Computed values

crystal & space group & system & theory & remark & result & lab value \\
\hline
O6 Pb1 Sr1 Ti2 & Pmm2, no. 25 & P = 12 GPa & DFT (PBE) & - & longest distance from Ti to its first shell of neighbours 1.955 Å; change in volume -15.95 % & - \\
C2 Ge2 Pb1 Si3 & Pmm2, no. 25 & - & DFT (PBEsol) & - & density 5.376 g/cm³; mean distance to the nearest neighbour 2.079 Å; lattice constant a 3.118 Å; lattice constant b 3.318 Å; lattice constant c 13.76 Å; mean distance from the Pb site to its 2 nearest neighbours 2.392 Å & - \\
Ga1 In1 O6 Y2 & R3, no. 146 & P = 12 GPa & DFT (PBEsol) & - & mean electron effective mass 0.36 m_e & - \\
C1 Nb1 P2 Ti2 & P3m1, no. 156 & - & DFT (PBE) & - & density of states within about 0.2 eV of the Fermi level 0.593 states/eV per atom & - \\
ScGe2SbTe5 & P3m1 & +1% biaxial strain in the (0001) plane & DFT-LDA & - & energy relative to the unstrained cell 1.516 meV/atom; mean in-plane stress, positive in tension 0.881 GPa & - \\
rock-salt rubidium bromide & Fm$\bar{3}$m, no. 225 & - & DFT (PBEsol) & - & volume 40.4 Å³/atom & volume = 40.65 Å³/atom (diffraction) \\
Al1 B2 P3 & P3m1, no. 156 & - & GLLB-SC & doubtful & mean electron effective mass 0.40 m_e & - \\
Cs1 F6 Ti1 Tl1 & P3m1, no. 156 & - & PBE0 & - & theoretical band gap 6.05 eV & - \\